compound, space group, method, result, observed
rhodium monosilicide, P2₁/c, B3LYP, lattice constant a 4.667 Å; lattice constant b 4.544 Å; lattice constant c 5.691 Å; cell angle β 114.00 degrees, "a = 4.588, b = 4.568, c = 5.535 Å (on the paper's own axes)"
ScAu, Pm-3m, SCAN, lattice constant a 3.354 Å, "a = 3.37 Å (CsCl type, 298 K)"
PbHfO3, Pbam, r2SCAN+D3, lattice constant a 5.844 Å; lattice constant b 11.708 Å; lattice constant c 8.160 Å, "a = 5.84, b = 11.706, c = 8.175 Å (powder neutron diffraction, on the paper's own axes)"
orthorhombic calcium metatantalate, -, B3LYP, lattice constant a 11.213 Å; lattice constant b 7.559 Å; lattice constant c 5.423 Å, "a = 11.068, b = 7.505, c = 5.378 Å (diffraction, on the paper's own axes)"
B2 ScCu, Pm-3m, revPBE, lattice constant a 3.286 Å, a = 3.257 Å (experimental lattice constant quoted from earlier work)
C54-titanium disilicide, -, HSEsol, lattice constant a 4.746 Å; lattice constant b 8.166 Å; lattice constant c 8.429 Å, "a = 4.8, b = 8.268, c = 8.552 Å (diffraction, on the paper's own axes)"
LaAgSb₂, P4/nmm, optB86b-vdW, lattice constant a 4.413 Å; lattice constant c 10.760 Å, "a = 4.391, c = 10.848 Å (tetragonal ZrCuSi2-type, powder XRD)"
defect chalcopyrite HgIn2Te4, I-4, rev-vdW-DF2, lattice constant a 6.302 Å; lattice constant c 12.529 Å, "a = 6.17, c = 12.3 Å (defect chalcopyrite, 298 K)"
rhombohedral dibismuth tritelluride, -, OFR2, lattice constant a 4.372 Å; lattice constant c 31.583 Å, "a = 4.38, c = 30.45 Å (tetradymite, 298 K)"
ytterbium(III) phosphate, I4₁/amd, r2SCAN0, lattice constant a 6.801 Å; lattice constant c 5.945 Å, "a = 6.809, c = 5.964 Å (xenotime)"
LaPO4, P21/c, r2SCAN meta-GGA, lattice constant a 6.511 Å; lattice constant b 7.098 Å; lattice constant c 8.299 Å; cell angle β 126.42 degrees, "a = 6.839, b = 7.075, c = 6.508 Å (monazite, P21/n setting, powder XRD, on the paper's own axes)"
calcite-type gallium orthoborate, R3̄c, vdW-DF-cx, lattice constant a 4.601 Å; lattice constant c 14.194 Å, "a = 4.571, c = 14.192 Å (single crystal, 293 K, single-crystal X-ray diffraction)"
Tl₄Nb₂S₁₁, P1̄, DFT-LDA, lattice constant a 7.380 Å; lattice constant b 8.617 Å; lattice constant c 13.022 Å; cell angle α 73.55 degrees; cell angle β 88.63 degrees; cell angle γ 86.68 degrees, -
CdI2-type vanadous chloride, -, r2SCAN meta-GGA, lattice constant a 3.571 Å; lattice constant c 6.099 Å, "a = 3.601, c = 5.835 Å (CdI2 type)"
rock-salt yttrium monoantimonide, -, HSE06+D3, lattice constant a 6.084 Å, "a = 6.165 Å (single crystal, 293 K, single-crystal X-ray diffraction)"
TaFe2, P63/mmc, vdW-DF3-opt2, lattice constant a 4.721 Å; lattice constant c 7.783 Å, "a = 4.833, c = 7.868 Å"
Swarts reagent, Ama2, revPBE+D3, lattice constant a 7.241 Å; lattice constant b 7.528 Å; lattice constant c 5.001 Å, "a = 7.26, b = 7.46, c = 4.95 Å (single crystal, single-crystal diffraction, on the paper's own axes)"
Na₃MoO₄Cl, P4/nmm, vdW-DF3-opt2, lattice constant a 7.469 Å; lattice constant c 5.306 Å, "a = 7.494, c = 5.341 Å (296 K, diffraction)"
trinickel boride, Pnma, optB88-vdW, lattice constant a 5.172 Å; lattice constant b 6.645 Å; lattice constant c 4.411 Å, "a = 5.227, b = 6.613, c = 4.39 Å (powder XRD, on the paper's own axes)"
PbFeO(BO₃), Pnma, DFT (PBEsol), lattice constant a 6.611 Å; lattice constant b 5.892 Å; lattice constant c 8.698 Å, "a = 7.009, b = 5.941, c = 8.334 Å (X-ray diffraction, on the paper's own axes)"
Zr₂InC MAX phase, P6₃/mmc, HSE06 hybrid DFT, lattice constant a 3.349 Å; lattice constant c 15.029 Å, "a = 3.349 Å (powder, X-ray diffraction)"
cobalt triantimonide skutterudite, -, r2SCAN+D3, lattice constant a 9.003 Å, "a = 9.034 Å (skutterudite, 298 K)"
rock-salt SrSe, Fm-3m, OFR2, lattice constant a 6.205 Å, a = 6.24 Å (NaCl type)
barium pentatitanate, P2₁/c, PBE0, lattice constant a 7.526 Å; lattice constant b 14.056 Å; lattice constant c 9.933 Å; cell angle β 130.31 degrees, -
Co2Si, Pnma, HSE06 hybrid DFT, lattice constant a 5.059 Å; lattice constant b 3.692 Å; lattice constant c 7.122 Å, "a = 4.906, b = 3.729, c = 7.09 Å (powder, Guinier X-ray diffraction, on the paper's own axes)"
hcp Mg, P63/mmc, r2SCAN0, lattice constant a 3.188 Å; lattice constant c 5.124 Å, "a = 3.21, c = 5.21 Å (cph)"
2H-molybdenum(IV) selenide, P6₃/mmc, LAK, lattice constant a 3.360 Å; lattice constant c 13.743 Å, a = 3.288 Å (2H)
defect chalcopyrite zinc selenogallate, -, vdW-DF3-opt2, lattice constant a 5.543 Å; lattice constant c 10.945 Å, "a = 5.496, c = 10.99 Å (defect chalcopyrite, 298 K, structure assignment uncertain)"
211 MAX phase Ta₂AlC, -, AM05, lattice constant a 3.061 Å; lattice constant c 13.862 Å, "a = 3.07, c = 13.8 Å (MAX phase)"
spinel MnFe2O4, Fd-3m, rVV10, lattice constant a 8.467 Å, "a = 8.56 Å (H1_1 (spinel type), diffraction)"
cubic dysprosium sesquioxide, -, revPBE, lattice constant a 10.738 Å, a = 10.667 Å (cubic C-type (bixbyite))
YTe3, Cmcm, r2SCAN meta-GGA, lattice constant a 4.301 Å; lattice constant b 26.315 Å; lattice constant c 4.372 Å, -